Computed values

Co2AgSb4 (R-3m) by PBEsol → density of states within about 0.2 eV of the Fermi level 0.465 states/eV per atom, shear modulus (Hill average) 33.91 GPa, Young's modulus (Hill average) 91.82 GPa, elastic constant C11 155.0 GPa, elastic constant C12 89.06 GPa, elastic constant C13 76.83 GPa
BaSiN$_{2}$ (I-42d) by SCAN+rVV10 → volume 14.3 Å³ per atom; vs experiment: BaSiN2 (Cmce): volume = 15.09 Å³/atom (150 K, diffraction)
NiB$_{2}$SiO$_{6}$ (R-3) by PBEsol → theoretical band gap 1.56 eV
Nb$_{3}$Mo$_{2}$Cu (P4/mmm) by HISS (remark: without LO-TO splitting) → highest zone-center phonon 263 cm⁻¹
RuCu$_{3}$Al$_{3}$ (R3m) by AM05 → density of states within about 0.2 eV of the Fermi level 0.554 states/eV per atom
C$_{7}$Br$_{5}$N (Pc) by r²SCAN+D3(BJ) → theoretical band gap 3.04 eV
WGe2 (P6222) by MS-PBEl → density of states within about 0.2 eV of the Fermi level 0.274 states/eV per atom
Co$_{3}$RuNi$_{4}$Si$_{4}$ (Cm) by r2SCAN → theoretical band gap 0.00 eV